DFT results

At the MACE-MPA-0+D3(BJ) (machine-learned potential) level, CdI2-type SiS2 (-1.5% isotropic strain within the (0001) plane) shows a lowest optical phonon at the zone centre (negative if imaginary) of 235.4 cm⁻¹.
According to SevenNet-l3i5 (machine-learned potential), CaSc2Te3 (P-3m1, No. 164) has a lowest optical phonon at the zone centre (negative if imaginary) of 65.89 cm⁻¹.
According to r²SCAN, In4S4TeSe (C2/m) has a lowest optical phonon at the zone centre (negative if imaginary) of -55.59 cm⁻¹.
According to r2SCAN+D3(BJ), Ruddlesden–Popper Sr3Ti2O7 (I4/mmm, No. 139) has a lowest optical phonon at the zone centre (negative if imaginary) of 89.15 cm⁻¹, a mean electronic relative permittivity of 4.905, a long-wavelength refractive index (mean over directions) of 2.215 and a birefringence (extraordinary less ordinary index) of -0.043. Experiment gives Sr3Ti2O7 (I4/mmm) an electronic permittivity of 4.7 (powder, infrared reflectivity fit).
According to HISS, MgGa2GeN4 (Pmm2, No. 25) has a lowest optical phonon at the zone centre (negative if imaginary) of 152.4 cm⁻¹.
According to r²SCAN, Ga2AlB3N2P4 (Cm, No. 8) (+1.5% (001) biaxial strain, out-of-plane dimension fixed) has a lowest optical phonon at the zone centre (negative if imaginary) of 106.6 cm⁻¹.
At the Hartree-Fock+SOC level, CdHgZn2S4 (P-42m) (+3.6% shear strain between [110] and [001]) shows a lowest optical phonon at the zone centre (negative if imaginary) of 50.56 cm⁻¹.
According to PBEsol, InGaPAs (R3m) (-3% biaxial strain in the (0001) plane) has a lowest optical phonon at the zone centre (negative if imaginary) of 38.67 cm⁻¹.
According to MEAM (force field), VPt (P4/mmm, No. 123) has a lowest optical phonon at the zone centre (negative if imaginary) of 250.6 cm⁻¹.
At the rVV10 level, CuAlTe2 (Pm, No. 6) (at p = 0.5 GPa) shows a lowest optical phonon at the zone centre (negative if imaginary) of 28.86 cm⁻¹.
According to r²SCAN, YScAl2O6 (R-3, No. 148) has a lowest optical phonon at the zone centre (negative if imaginary) of 101.3 cm⁻¹, a mean electronic relative permittivity of 3.501, a long-wavelength refractive index (mean over directions) of 1.871 and a birefringence (extraordinary less ordinary index) of 0.015.
At the PBEsol level, In6AlN7 (R3m) shows a lowest optical phonon at the zone centre (negative if imaginary) of 40.82 cm⁻¹.
At the MACE-MPA-0 (machine-learned potential) level, CuHg2GaTe4 (Cm, No. 8) shows a lowest optical phonon at the zone centre (negative if imaginary) of 24.48 cm⁻¹.
According to PBEsol, Ga4BSb5 (R3m) (on the lattice of Al4BSb5) has a lowest optical phonon at the zone centre (negative if imaginary) of 34.33 cm⁻¹.
At the r²SCAN level, AuAsO4 (I-4, No. 82) shows a lowest optical phonon at the zone centre (negative if imaginary) of 168.5 cm⁻¹, a mean lattice thermal conductivity at 300 K of 20.05 W/(m K), a lattice thermal conductivity across the c axis at 300 K of 26.41 W/(m K), a lattice thermal conductivity along the c axis at 300 K of 7.348 W/(m K) and a mean lattice thermal conductivity at 300 K with a single isotope of each element of 20.06 W/(m K).
According to PET-OMat-S+D3(BJ) (machine-learned potential), CsCl-type KH (Pm-3m) (-1.2% biaxial strain in the (001) plane) has a lowest optical phonon at the zone centre (negative if imaginary) of 473.1 cm⁻¹.